DFT results

Compound; Space group; System; experimental value; Method; Result
trigonal ZrNiAgAl; P3̄m1, trigonal; -; -; HSE06; calculated energy gap 0.00 eV
rhombohedral MnRu₄Ga₃; R3̄m, rhombohedral; keeping the MnCo₄Ga₃ lattice; -; PBEsol+DMFT; "max. long-lived d moment (PM state) 2.571 μB; largest unscreened (instantaneous) d-shell local moment 2.946 μB"
tetragonal Sc₂TiGa; P4/mmm, tetragonal; -; -; HSEsol; calculated energy gap 0.00 eV
LiFeO2; C2/m; -; -; HSE06; calculated energy gap 2.59 eV
trigonal MgZnS₂; P3m1, trigonal; uniaxial [11̄00] strain of +3%, laterally clamped; -; PBEsol; calculated Eg (direct) 2.205 eV
A15 V₃Au; -; -; V3Au (Pm-3m): volume 15.57 Å³/atom (diffraction); r²SCAN+D3(BJ); cell volume per atom 13.9 Å^3/atom
rhombohedral MgCd₄S₂Te₃; R3m, rhombohedral; -; -; PBEsol; "VRH shear modulus G 14.35 GPa; aggregate Young's modulus Y (VRH) 38.96 GPa; C11 67.94 GPa; C12 34.61 GPa; C13 32.10 GPa; C33 76.24 GPa"
trigonal MgZn₃Se₂Te₂; P3m1, trigonal; (0001) biaxial strain, ε = -3.6%; -; r2SCAN; lowest q = 0 optical phonon frequency ν_opt (minus sign if imaginary) 29.15 cm-1
tetragonal BaBiO₂Br; I4mm, tetragonal; -; -; HSE06; calculated Eg (direct) 3.595 eV
tetragonal AgCu₂Al; P4/mmm, tetragonal; -; -; r2SCAN; lowest q = 0 optical phonon frequency ν_opt (minus sign if imaginary) 93.32 cm-1
β-WB; -; +2.4% strain applied along the [010] axis; unstrained WB (β, orthorhombic Bf CrB-type, Cmcm): band gap 0 eV (metallic, no gap); HISS; calculated energy gap 0.00 eV
cubic MgK₂ZnF₆; Fm3̄m, cubic; -; -; rSCAN; cell volume per atom 12.8 Å^3/atom